Computed values

At the revPBE level, Nb₃Mo₃Al₂ (R32, No. 155) shows an atomic volume of 16.5 Å³ per atom.

At the DFT (PBEsol) level, B1 ScN (+2% biaxial strain in the (001) plane) shows an atomic volume of 11.5 Å³ per atom. Experiment gives unstrained ScN (Fm-3m) a volume of 10.94 Å³/atom (diffraction).

At the PET-OMAD-S+D3(BJ) (machine-learned potential) level, Hf₃ZrO₈ (Amm2, No. 38) (+0.8% biaxial strain in the (100) plane) shows an atomic volume of 10.8 Å³ per atom.

According to rigid-ion Morse (force field), BaSrTi2O6 (P4/mmm) (+2.4% biaxial strain in the (110) plane) has an atomic volume of 12.7 Å³ per atom.

According to DFT (PBE), GeHf₅N₈ (I-4, No. 82) (+1% biaxial strain in the (001) plane) has an atomic volume of 13.5 Å³ per atom.

At the r2SCAN meta-GGA level, W₂MoSi₆ (C222, No. 21) (-1.6% biaxial strain in the (100) plane) shows an atomic volume of 13.0 Å³ per atom.

According to r2SCAN meta-GGA, HfSnTiN3 (P3m1) has an atomic volume of 13.5 Å³ per atom.

According to PET-OMat-S (machine-learned potential), Pt₃Pd₃Si₂ (Pmmm, No. 47) has an atomic volume of 14.7 Å³ per atom.